Computed values

At the DFT-PBEsol level, beta-W-type Nb₃In shows an atomic volume of 18.2 Å3/atom. In experiments on it, the volume is 18.64 Å³/atom (diffraction).

According to DFT-PBEsol, Cs3RbH4 (Pm-3m) has a polycrystalline longitudinal sound velocity of 2.486 km s⁻¹, an aggregate shear-wave velocity V_S of 1.509 km s⁻¹ and a Debye temperature Θ_D from the average sound velocity of 160.3 K.

At the hybrid DFT (HSE06) level, trigonal ScInGaN₃ (P3m1) (+0.75% isotropic strain within the (0001) plane) shows a computed VBM–CBM gap of 2.82 eV.

At the MEAM (force field) level, diamond (C) (remark: without LO-TO splitting) shows a highest optical phonon frequency at Γ of 740 cm⁻¹. In the lab, it shows a highest zone-centre phonon of 1332.3 cm⁻¹ (diamond, triply degenerate, only first-order mode, Raman).

According to hybrid DFT (HSE06), tetragonal B₃N₂As (I4̄m2) (-0.8% isotropic strain within the (001) plane) has a computed VBM–CBM gap of 1.44 eV.

According to DFT-PBEsol, trigonal ScAl₂N₃ (P3m1) (uniaxial strain ε = +1% along [0001]) has an elastic stiffness constant C33 of 368.3 GPa, an elastic stiffness constant C44 of 25.16 GPa, an elastic strain energy of 1.150 meV/atom, a uniaxial tensile stress (negative in compression) of 3.311 GPa, a Hill-averaged Poisson ratio of 0.346 and a polycrystalline longitudinal sound velocity of 8.691 km s⁻¹.

According to DFT-PBE, 3R-LaCuO₂ (remark: doubtful) has a harmonic average of the effective mass of holes over crystal directions of 2.071 m_e.

At the DFT-PBEsol level, TiAl3-type TaGa₃ (in the unit cell of TaAl₃) shows a ρ_ph(300 K) in the ab plane of 32.37 μΩ-cm, a ρ_ph(300 K) along c of 39.23 μΩ-cm, a λ_e-ph of 0.216 and an average distance an electron travels between collisions at 300 K of 12.96 nm.

According to PET-MAD-S 1.6 (machine-learned potential), orthorhombic Ti₂NbTaN₄ (Cmmm) has a lowest optical-branch frequency at the BZ center (negative for an imaginary mode) of -215.2 cm⁻¹.

According to DFT (r2SCAN), CaF2-type PtAl₂ has a resistivity ρ at 300 K of 6.9 μΩ-cm.

According to DFT-PBEsol, wurtzite ZnO (P6₃mc) (at 7.5 GPa) has a ΔV/V of -4.526 %.

According to DFT-PBEsol, tetragonal NbCo₂Ga (P4/mmm) has a lowest optical-branch frequency at the BZ center (negative for an imaginary mode) of 148.7 cm⁻¹, a ρ_ph(300 K) in the ab plane of 18.19 μΩ-cm, a ρ_ph(300 K) along c of 14.30 μΩ-cm, a λ_e-ph of 0.562 and an average distance an electron travels between collisions at 300 K of 7.101 nm.

According to MACE-MPA-0 (machine-learned potential), trigonal TiNb₂ (P3̄m1) has a G_VRH of 24.50 GPa, an aggregate Young's modulus Y (VRH) of 69.45 GPa, an elastic stiffness constant C11 of 176.2 GPa, an elastic stiffness constant C12 of 133.9 GPa, an elastic stiffness constant C13 of 121.4 GPa and an elastic stiffness constant C33 of 157.6 GPa.

According to optB88-vdW, 3C-SiC (F-43m) (-2.4% uniaxial strain along [110]) has a harmonic average of the effective mass of holes over crystal directions of 0.521 m_e, an elastic strain energy of 9.111 meV/atom and a uniaxial tensile stress (negative in compression) of -11.84 GPa. Measurements on unstrained SiC (3C, F-43m) find a hole mass of 0.45 m_e.

At the HSE06+D3(BJ) level, rock-salt RbCl shows a computed direct band gap of 6.383 eV. Experimentally, RbCl (Fm-3m) has a band gap of 8.2 eV (rocksalt, 80 K, direct, Γ15(3/2)-Γ1 interband threshold, optical absorption).

According to DFT-PBEsol, cubic La₄PTe₃ (Pm3̄m) has a calculated density of 6.451 g/cm3, a mean nearest-neighbor separation of 3.148 Å, an a-axis lattice constant of 6.296 Å, an average distance between Te and its 6 nearest neighbours of 3.148 Å and an average distance between P and its 6 nearest neighbours of 3.148 Å.

According to DFT-PBEsol, Li2AgAl (F-43m) (on the lattice of Li2AgIn) has a mean nearest-neighbor separation of 2.796 Å and an average nearest-neighbor distance at the 8-coordinate Al site of 2.796 Å.

According to PET-OMAD-S (machine-learned potential), trigonal AlCu (P3m1) has a ΔE_f of -0.04 eV per atom. Experimentally, AlCu (η2, C2/m) has a formation enthalpy of -39.9 kJ/mol, or -0.207 eV/atom.

According to PET-OMAD-S (machine-learned potential), hexagonal Y₂O₃ (P3̄m1) has a bulk modulus of 147 GPa. Experimentally, Y2O3 (Ia-3) has a bulk modulus of 146 GPa (powder, equation of state).

At the DFT-PBEsol level, tetragonal NbGa₃ (I4/mmm) shows an atomic volume of 15.4 Å3/atom. Experimentally, it has a volume of 15.65 Å³/atom (293 K, diffraction).

According to DFT (r2SCAN), cubic RuAl (Pm3̄m) (in the unit cell of RuSi) has a mean density of states in a window of roughly ±0.2 eV centred on E_F of 0.677 states/eV per atom, an average Fermi velocity of 6.347 10⁵ m/s, a directionally averaged bare plasma frequency of 8.470 eV and a direction-averaged ρλ of 5.358 10⁻¹⁶ Ω m².

According to DFT (LDA), Na3As-type Li₃P (+2% isotropic strain within the (112̄0) plane) has a computed direct band gap of 2.010 eV.

According to revPBE+D3, cassiterite (SnO₂) (at 12 GPa) has a harmonic average of the effective mass of holes over crystal directions of 1.432 m_e.

According to PBEsol+D3, beta-Li₃Sb (uniaxial strain ε = -1.6% along [110]) has an atomic volume of 16.4 Å3/atom. Experiment gives unstrained Li3Sb (Fm-3m) a volume of 17.75 Å³/atom (diffraction).

At the DFT-PBE level, antifluorite K₂Te shows an atomic volume of 46.5 Å3/atom. As measured, it has a volume of 46.50 Å³/atom (diffraction).

At the PET-OMat-S (machine-learned potential) level, tetragonal Ga₂AlPSb₂ (I4̄m2) shows a G_VRH of 32.44 GPa, an aggregate Young's modulus Y (VRH) of 80.65 GPa, an elastic stiffness constant C11 of 102.6 GPa, an elastic stiffness constant C12 of 19.24 GPa, an elastic stiffness constant C13 of 36.27 GPa and an elastic stiffness constant C33 of 82.38 GPa.

At the DFT-PBEsol level, AlB2-type TiB2 (P6/mmm) shows an elastic stiffness constant C33 of 476.3 GPa, an elastic stiffness constant C44 of 275.6 GPa, a Hill-averaged Poisson ratio of 0.119, a polycrystalline longitudinal sound velocity of 11.69 km s⁻¹, an aggregate shear-wave velocity V_S of 7.686 km s⁻¹ and a Debye temperature Θ_D from the average sound velocity of 1234 K. Experimentally, TiB2 (P6/mmm) has a C33 of 440 GPa (hexagonal, single crystal, 298 K), a C44 of 263.2 GPa (single crystal, 300 K, rectangular parallelepiped resonance), a Poisson's ratio of 0.11 (AlB2 type), a longitudinal speed of sound of 11.3 km/s (ceramic, ultrasonic velocity), a transverse speed of sound of 7300 m/s (ceramic, about 1% porous, ultrasonic) and a Debye temperature of 1024 K.

At the DFT-PBE level, cubic K₄ICl₃ (Pm3̄m) shows an atomic volume of 36.6 Å3/atom.

At the DFT (LDA) level, rock-salt PbTe (Fm3̄m) (remark: doubtful) shows a heat-capacity-weighted average of the mode Grüneisen parameters at 300 K of 1.988. In experiments on PbTe (Fm-3m), the Grüneisen parameter is 2.03 (rocksalt, temperature-independent value, diffraction).

At the DFT-PBEsol level, tetragonal TiSiC₂ (P4̄m2) (-3% isotropic strain within the (110) plane) shows a G_VRH of 66.60 GPa, an aggregate Young's modulus Y (VRH) of 180.8 GPa, an elastic strain energy of 16.23 meV/atom, an avg. in-plane stress (+ = tension) of -7.715 GPa, a Hill-averaged Poisson ratio of 0.358 and a polycrystalline longitudinal sound velocity of 9.035 km s⁻¹.

According to DFT-PBEsol, tetragonal Li₂HI (P4/mmm) has a G_VRH of 16.01 GPa, an aggregate Young's modulus Y (VRH) of 39.10 GPa, a frequency of the highest optical mode at Γ in the computed cell of 461.2 cm⁻¹, a Hill-averaged Poisson ratio of 0.221, a polycrystalline longitudinal sound velocity of 3.897 km s⁻¹ and an aggregate shear-wave velocity V_S of 2.332 km s⁻¹.

At the HSE06@PBE level, trigonal AgAlS₂ (P3m1) (uniaxial ε_[0001] = +1.5%, ε_⊥ = 0) shows a computed VBM–CBM gap of 2.76 eV. As measured, unstrained AgAlS2 (chalcopyrite, I-42d) has a band gap of 3.13 eV.